First-principles data

| Formula | Symmetry | Case | Theory | Remark | Result | experiment |
|---|---|---|---|---|---|---|
| hexagonal gadolinium sesquioxide | P-3m1, No. 164 | +2% (0001) biaxial strain | PBEsol | - | maximum spin magnetic moment on a single atom 6.779 Bohr magnetons; E<sub>strained</sub> − E<sub>unstrained</sub> 8.620 meV/atom; average in-plane stress (tensile positive) 5.046 GPa | - |
| Al1 Bi2 Fe1 O6 | #38 | - | RPBE | - | magnetization M 0.50 μB/atom | - |
| ordered Hf<sub>0.5</sub>Ti<sub>0.5</sub>O<sub>2</sub> | R-3m, No. 166 | P = 5 GPa | MACE-MPA-0 (machine-learned potential) | - | mean atomic volume 9.9 A^3/atom | - |
| HfZrSnSe6 | - | sheet, +4.5% biaxial strain in its plane | PBEsol | - | electron affinity 5.49 eV | - |
| GaIn<sub>3</sub>Ag<sub>3</sub>Au | Amm2, No. 38 | -2% (010) biaxial strain | rSCAN | - | DOS near E<sub>F</sub> (about ±0.2 eV) 0.323 states/eV per atom | - |
| ZrZnCu<sub>2</sub>Se<sub>4</sub> | I-42m, No. 121 | - | SCAN | doubtful | reciprocal of the direction-averaged inverse hole effective mass 1.878 mₑ | - |
| GaYN<sub>2</sub> | P-4m2, No. 115 | uniaxial [001] strain of +1.5% | GW (G0W0@PBE) | - | calculated band-gap energy 1.06 eV | - |
| ZrTiSiGe | Pm | at 6 GPa | LDA | - | DOS near E<sub>F</sub> (about ±0.2 eV) 0.261 states/eV per atom | - |
| C40 chromium disilicide | P6<sub>2</sub>22, No. 180 | P = 4.5 GPa | optB88-vdW | - | mean atomic volume 11.7 A^3/atom | CrSi2 (P6422) at ambient pressure: volume = 12.02 Å³/atom (diffraction) |
| NiLiSi<sub>2</sub> | Cmcm, No. 63 | - | PBE | - | heat of formation -0.27 eV per atom | - |
| MoSnO<sub>4</sub>F<sub>2</sub> | Pmmm, No. 47 | P = 6 GPa | WC | - | mean atomic volume 14.9 A^3/atom | - |
| Sc<sub>3</sub>YO<sub>6</sub> | R3, No. 146 | uniaxial [0001] strain of +2.4% | PBEsol | - | E<sub>strained</sub> − E<sub>unstrained</sub> 3.314 meV/atom; uniaxial tensile stress (negative in compression) 3.768 GPa | - |